Q: What does rev-vdW-DF2 give for intermetallic Cr₂Rh (space group Fd3̄m)?
A: The average volume per atom is 12.1 A^3/atom.

Q: What does DFT (r2SCAN) give for intermetallic FeBi₂ (space group Pnnm)?
A: The average volume per atom is 25.3 A^3/atom.

Q: What does DFT (PBEsol) give for RbFeO₆Cl (space group P312)?
A: The average volume per atom is 13.5 A^3/atom.

Q: What does r2SCAN+SOC give for theta-tantalum mononitride (space group P6̄m2) (-1.5% isotropic strain within the (101̄0) plane)?
A: The average volume per atom is 10.5 A^3/atom.
Experimentally, unstrained TaN (P-6m2) has a volume of 10.78 Å³/atom (diffraction).

Task: estimate the MEAM (force field) result for Si₅C (space group I4̄m2) (+1.5% isotropic strain within the (001) plane).
Answer: average volume per atom 17.1 A^3/atom

Q: What does hybrid DFT (HSE06) give for Au (space group Fm-3m) (+1.5% uniaxial strain along [111])?
A: The average volume per atom is 17.6 A^3/atom.
When unstrained Au (Fm-3m) is measured, the volume is 16.88 Å³/atom (293 K, diffraction).

Task: estimate the DFT (r2SCAN) result for InAu₂AsTe₄ (space group P1).
Answer: average volume per atom 33.1 A^3/atom

Q: What does r2SCAN+D3(BJ)-ATM give for LaAu2ZnCd (space group F222)?
A: The average volume per atom is 21.9 A^3/atom.

Q: What does hybrid DFT (HSE06) give for ScLiSe₂ (scandium lithium selenide) (space group P3̄m1)?
A: The average volume per atom is 20.5 A^3/atom.

Task: estimate the SCAN result for intermetallic NbIr₃ (space group P6₃/mmc).
Answer: average volume per atom 14.3 A^3/atom
As measured, NbIr3 (Pm-3m) has a volume of 14.72 Å³/atom (diffraction).

Task: estimate the optB88-vdW result for Ti2TaGeSi5 (space group C2).
Answer: average volume per atom 14.9 A^3/atom

Task: estimate the PET-OMAD-S (machine-learned potential) result for YInSc₂Te₂ (yttrium indium scandium telluride) (space group P4mm).
Answer: average volume per atom 25.4 A^3/atom

Q: What does SevenNet-l3i5 (machine-learned potential) give for intermetallic SrCu₂ (space group Fd3̄m)?
A: The average volume per atom is 19.5 A^3/atom.

Task: estimate the DFT-LDA result for intermetallic Pd₂AgGa₂ (space group P3̄m1).
Answer: average volume per atom 16.2 A^3/atom

Task: estimate the vdW-DF3-opt1 result for SrCa₂SSe₂ (space group Immm) (-3.6% isotropic strain within the (001) plane).
Answer: average volume per atom 24.5 A^3/atom

Task: estimate the DFT (r2SCAN) result for intermetallic Ir₇In (space group Fm3̄m).
Answer: average volume per atom 14.7 A^3/atom

Task: estimate the DFT (r2SCAN) result for IrCu4Al3 (space group P3m1).
Answer: average volume per atom 13.3 A^3/atom

Task: estimate the r2SCAN+D3(BJ) result for phosphorus (space group Amm2) (-2% isotropic strain within the (001) plane).
Answer: average volume per atom 20.5 A^3/atom
Measurements on unstrained P (Cmce) find a volume of 19.03 Å³/atom (293 K, diffraction).

Task: estimate the DFT (r2SCAN) result for IrInS (iridium indium sulfide) (space group Pmn2₁).
Answer: average volume per atom 18.5 A^3/atom

Q: What does PBEsol+U give for Mg₂CdZnSe₄ (magnesium cadmium zinc selenide) (space group P4̄2m)?
A: The average volume per atom is 25.7 A^3/atom.

Q: What does SOGGA give for ordered Zr₀.₂₅Hf₀.₇₅C (space group Cmmm)?
A: The average volume per atom is 12.3 A^3/atom.

Q: What does hybrid DFT (HSE06) give for Zr₂CuAs₄ (zirconium copper arsenide) (space group P4̄m2) (+0.75% isotropic strain within the (001) plane)?
A: The average volume per atom is 18.6 A^3/atom.

Q: What does MACE-MPA-0 (machine-learned potential) give for NiAs-type scandium monotelluride (space group P6₃/mmc) (+2% isotropic strain within the (112̄0) plane)?
A: The average volume per atom is 26.2 A^3/atom.

Task: estimate the hybrid DFT (HSE06) result for ordered ZnS₀.₇₅Se₀.₂₅ (space group Amm2).
Answer: average volume per atom 20.7 A^3/atom